According to DFT-PBE, monoclinic Zn₄N₂ICl (Pc, no. 7) has a volume per atom of 19 Å³/atom.

At the r2SCAN+rVV10 level, orthorhombic LiTaMoO₆ (P2₁2₁2, no. 18) shows a density of 6.11 g/cc, a signed distance to the hull of all other phases (positive above) of 10 meV/atom and an energy of cohesion of 6.26 eV/atom.

According to DFT-r2SCAN, tetragonal Ti₄CoNi (P4/mmm, no. 123) has a largest site-resolved magnetic moment of 1.23 Bohr magnetons, a μ_0M_s of 0.09 T, an abs(P(EF)) of 5 % and an energy gain of the FM state over the most stable alternative spin configuration of 2 meV per magnetic atom.

According to r2SCAN+rVV10, tetragonal BaZn₂Sb₂ (I4/mmm, no. 139) has a volume per atom of 27 Å³/atom.

At the r2SCAN+rVV10 level, rhombohedral CsAu₃Tl₂Sb₂ (R3̄m, no. 166) (no spin) shows an E_f of -0.2 eV/atom.

According to DFT-r2SCAN, orthorhombic V₂SiS₄ (Pmna, no. 53) has a total magnetic moment per atom of 0.0 μB per atom.

According to DFT-PBE, tetragonal RbAl₂I₇ (I4₁, no. 80) has a density of 1.85 g/cc, a signed distance to the hull of all other phases (positive above) of 15 meV/atom and an energy of cohesion of 2.55 eV/atom.

At the r2SCAN+U+rVV10 level, rhombohedral TiVMo₂O₆ (R3, no. 146) shows a total magnetic moment per atom of 0.0 μB per atom.

At the DFT-r2SCAN level, rhombohedral BeHf₄N₅ (R3m, no. 160) shows a density of 11.82 g/cc, an energy of cohesion of 7.03 eV/atom and a Fermi-level density of states of 0.134 per eV per atom.

According to DFT-r2SCAN, tetragonal ordered Ba₀.₂₅Sr₀.₇₅S (I4/mmm, no. 139) has a volume per atom of 29 Å³/atom.

According to r2SCAN+rVV10, orthorhombic bromine monochloride (BrCl) (Cmcm, no. 63) (no spin) has an E_f of -0.1 eV/atom.

At the DFT-r2SCAN level, tetragonal Li₃Sc₂CuGa₂ (I4̄2d, no. 122) shows a density of 4.29 g/cc, a signed distance to the hull of all other phases (positive above) of 49 meV/atom and a Fermi-level density of states of 0.20 per eV per atom.

According to DFT-r2SCAN, hexagonal LiTaO₂ (P6₃/mmc, no. 194) has an optical dielectric constant calculated with r2SCAN of 7.30.

At the DFT-HSE06 level, cubic RbBeVO₄ (F4̄3m, no. 216) shows a calculated bandgap of 4.9 eV.

According to r2SCAN+rVV10, trigonal NaCaUCl₆ (P3, no. 143) has a density of 4.13 g/cc and an energy of cohesion of 4.37 eV/atom.

According to r2SCAN+rVV10, rhombohedral Ta₂CCl₂ (R3̄m, no. 166) (no spin) has a volume per atom of 17 Å³/atom.

At the DFT-r2SCAN level, perovskite strontium stannate (Pnma, no. 62) shows a volume per atom of 13 Å³/atom. In the lab, it shows a volume of 13.13 Å³/atom (diffraction).

According to DFT-r2SCAN, tetragonal MnZnGa (I4mm, no. 107) has an E_f of -0.1 eV/atom.

According to DFT-PBE, cubic Dy₄Au₉In₃ (Pm3̄m, no. 221) (no spin) (remark: 4f levels left out) has a calculated bandgap of 0.0 eV.

At the DFT-r2SCAN level, LiMgF3 (Pna21) shows an E_f of -3.5 eV/atom.

At the DFT-PBE level, tetragonal lanthanum arsenate (LaAsO₄) (I4₁/a, no. 88) shows an E_f of -2.3 eV/atom. As measured, LaAsO4 (P21/c) has a formation enthalpy of -1556.9 kJ/mol (298 K).

At the DFT-HSE06 level, tetragonal Na₂HgHfF₈ (I4̄, no. 82) shows a calculated bandgap of 5.6 eV.

At the r2SCAN+rVV10 level, hexagonal KBeP (P6₃/mmc, no. 194) shows an E_f of -0.6 eV/atom.

According to r2SCAN+U, orthorhombic Cs₂MnCl₅ (Pnma, no. 62) has an E_f of -1.8 eV/atom.